According to HSE06+D3, a neutral vacant Se site (Va_Se) in trigonal Bi4GeSe7 [P-3m1] has a change in net magnetic moment per vacancy of 0.00 μB.
At the r²SCAN+U level, tetragonal Ni2O(PO4) [I4_1/amd] shows an atomic volume of 10.4 A^3/atom.
At the r²SCAN+rVV10 level, orthorhombic Zr2CuGe4 [Cmcm] shows a shear modulus G of 84 GPa and a Young's modulus E of 207 GPa.
At the DD-RSH-CAM with spin-orbit coupling level, rhombohedral InGeTe3 [R-3] shows a calculated VBM–CBM gap of 1.09 eV.
At the HSE06 level, triclinic Sc15TaW16N48 [P1] shows a calculated VBM–CBM gap of 0.00 eV.
According to r2SCAN, the orthorhombic Ba8PbZn15O24(110) surface [Fmm2] has a surface energy of 1.00 J m-2.
According to PBEsol, cubic Y15ScAu16 [Fm-3m] has a ΔEf of -0.86 eV/atom.
According to r2SCAN, the (101) surface of SrAl4 [I4/mmm] has a work function φ of 2.95 eV. When SrAl4 (body-centred tetragonal, I4/mmm) is measured, the work function is 3.05 eV (film, (001) face, UPS secondary electron cutoff).
At the r2SCAN level, the orthorhombic TiMnB3(010) surface [Cmcm] (remark: on (010), O next to Mn, H to B and Mn) shows a r2SCAN activation energy for dissociation of adsorbed H2O of 0.76 eV, an energy barrier for dissociating gaseous H2O on the surface (r²SCAN) of 0.27 eV and a H2O dissociation TS energy (r2SCAN) of 0.265 eV.
According to the study of a molecule's splitting in DFT (r²SCAN, on a path from the gas that only a learned potential relaxed), the (001) surface of Gd5Ni2Bi [I4/mcm] (remark: on the Gd side of (001)) has an energy barrier for dissociating gaseous H2 on the surface (r²SCAN) of 0 eV.
According to r2SCAN, monoclinic FeSbSe [P2_1/c] has a ρ of 7.90 g/cm3, a signed distance to the hull of all other phases (positive above) of 137 meV/atom and a crystal binding energy relative to isolated atoms of 3.38 eV/atom. In the lab, it shows a density of 7.65 g/cm³ (arsenopyrite type, 298 K, X-ray density).
At the r2SCAN level, Pd5Se8 [F-43m] shows a shear modulus G of 14 GPa and a Young's modulus E of 38 GPa.